Computed values

LaB4 in #127; DFT-LDA; lattice parameter a 7.212 Å; length of lattice vector c 4.126 Å [measured: a = 7.324, c = 4.181 Å]
scheelite ZrGeO4; SCAN; lattice parameter a 4.874 Å; length of lattice vector c 10.588 Å [measured: a = 4.87, c = 10.57 Å (scheelite type)]
delafossite CoPdO2; LAK; lattice parameter a 2.887 Å; length of lattice vector c 17.994 Å [measured: a = 2.83, c = 17.73 Å (3R delafossite, 300 K)]
Ba2TbNbO6 in #87; DFT (PBEsol); lattice parameter a 5.927 Å; length of lattice vector c 8.486 Å [measured: a = 5.984, c = 8.482 Å (diffraction)]
NaCl-type ThN; HSE06 hybrid DFT; lattice parameter a 5.144 Å [measured: a = 5.167 Å (X-ray diffraction)]
YAg2 in #139; revTPSS; lattice parameter a 3.671 Å; length of lattice vector c 9.212 Å [measured: a = 3.701, c = 9.201 Å (MoSi2 type)]
SnGeS3 in P21/c; RPBE (remark: it relaxed far from the starting structure); lattice parameter a 9.148 Å; b 11.279 Å; length of lattice vector c 7.020 Å; β 103.19 degrees [measured: b = 10.22, c = 6.873 Å (on the paper's own axes)]
LaNiC2 in #38; r2SCAN+rVV10; lattice parameter a 3.992 Å; b 4.526 Å; length of lattice vector c 6.099 Å [measured: a = 3.96, b = 4.564, c = 6.203 Å (orthorhombic Amm2, powder XRD, on the paper's own axes)]